{"compound": "Sr3NdO4", "space_group": "Pm-3m", "method": "r²SCAN", "lowest principal plasma energy [eV]": 3.86, "intermediate principal plasma energy normalized to the largest": 1, "planar-surface αs [%]": 54, "T_vis (daylight, 200 nm thick film) [%]": 20, "negative of the ratio of the real to the imaginary part of the permittivity at 555 nm": 0.00, "R(555 nm) [%]": 11}
{"compound": "monoclinic NaSbS2", "method": "DD-RSH-CAM with spin-orbit coupling", "calculated Eg [eV]": 1.56, "observed": "band gap = 1.73 eV (monoclinic, powder, 300 K, UV-Vis diffuse reflectance)"}